DFT results

SbF4 (P1) was studied in rev-vdW-DF2, where its volume equals 15 Å³/atom. Experiment gives SbF4 (P21/c) a volume of 15.59 Å³/atom (diffraction).